First-principles data

formula  symmetry  theory  remark  calculated smallest direct gap [eV]  lab value
chalcopyrite BeSnAs$_2$  -  hybrid DFT (HSE06)  -  1.51  -
SrZn2As2  P-3m1  hybrid DFT (HSE06)  -  1.15  -
cubic Mg$_2$FeH$_6$  Fm$\bar{3}$m  hybrid DFT (HSE06)  -  4.25  -
orthorhombic MgTlBi  Pnma  DFT (r2SCAN)  -  0.61  -
tetragonal Ag$_2$WSe$_4$  I$\bar{4}$2m  hybrid DFT (HSE06)  -  1.94  -
trigonal Sc$_2$CBr$_2$  P$\bar{3}$m1  hybrid DFT (HSE06)  -  2.02  -
Ba3Dy2O5Cl2  I4/mmm  hybrid DFT (HSE06)  4f levels left out  5.03  -
monoclinic Pb$_2$(SO$_3$)(SO$_4$)  Pm  DFT (r2SCAN)  -  4.08  -
tetragonal InAsO$_4$  I4$_1$/a  hybrid DFT (HSE06)  -  3.53  -
hexagonal NaBaHTe  P$\bar{6}$m2  hybrid DFT (HSE06)  -  3.06  -
delafossite CuRhO$_2$  R$\bar{3}$m  hybrid DFT (HSE06)  -  3.01  -
Heusler Fe$_2$TiSi  -  hybrid DFT (HSE06)  -  2.11  Fe2TiSi (full Heusler L2_1, Fm-3m): band gap 0.4 eV (film, 300 K, optical absorption)